Computed values

Y2C (R-3m), +1.5% uniaxial strain along [0001] by r2SCAN → calculated band gap 0.00 eV; vs observed: unstrained Y2C (R-3m): band gap = 0 eV (metallic, no gap)
TiGe (P63mc), on the lattice of SnGe by HSE06 → calculated band gap 1.04 eV
Li2RhAl (F-43m) by PBEsol → D_calc 4.568 g/cm^3, mean distance to the closest neighbouring atom 2.570 angstrom, lattice parameter along the a axis 5.935 angstrom, mean Al-site bond distance (CN = 8) 2.570 angstrom; vs observed: a = 6.011 Å (diffraction)
Heusler InNi2Zr (Fm-3m) by MS2 → calculated band gap 0.00 eV